Formula & Symmetry & Case & lab value & Method & Remark & Volume [Å³/atom] \\
\hline
Pb4SnSTe4 & R-3m & - & - & DFT (PBEsol) & - & 31.3 \\
FePdMn$_2$N & P4/mmm, No. 123 & - & - & PET-OMat-S (machine-learned potential) & - & 12.0 \\
Y4Au2InGa & R-3m & - & - & r2SCAN meta-GGA & - & 24.0 \\
DyLuNi$_2$Ga$_4$ & Amm2, No. 38 & - & - & r2SCAN meta-GGA & not the ground state & 16.7 \\
C$_{10}$H$_9$NO$_2$ & P2$_1$, No. 4 & - & volume = 9.85 Å³/atom (294 K, diffraction) & rVV10 & - & 9.4 \\
Ta$_2$Ni$_5$Pd$_5$ & Pmmm, No. 47 & - & - & r2SCAN meta-GGA & - & 13.5 \\
BiNiO$_3$ & R3m, No. 160 & - & - & DFT (PBEsol) & doubtful & 11.2 \\
RuAuF$_6$ & P-31c, No. 163 & - & - & DFT (PBEsol) & - & 14.6 \\
AlB$_2$ & P6/mmm, No. 191 & - & - & rMS-RPBEl & - & 8.7 \\
BaAl$_2$ZrO$_6$ & R-3, No. 148 & - & - & revTPSS & - & 14.5 \\
MgNiGaO4 & Imma & -0.5% biaxial strain in the (100) plane & - & DFT (PBEsol) & - & 9.8 \\
Ru2CoNiAl4 & I-4m2 & - & - & DFT (PBEsol) & - & 12.4 \\
Ti$_4$W$_5$ & I4/mmm, No. 139 & - & - & HSE06 hybrid DFT & - & 16.1 \\
Co$_2$TaSi$_2$ & I4/mmm, No. 139 & -2.4% (100) biaxial strain & - & PET-OMat-S (machine-learned potential) & - & 12.5 \\
Ag$_2$InGaTe$_4$ & I-42m, No. 121 & - & - & SCAN+rVV10 & - & 31.4 \\
MoCo$_5$ & Cmmm, No. 65 & - & - & r2SCAN meta-GGA & - & 11.4 \\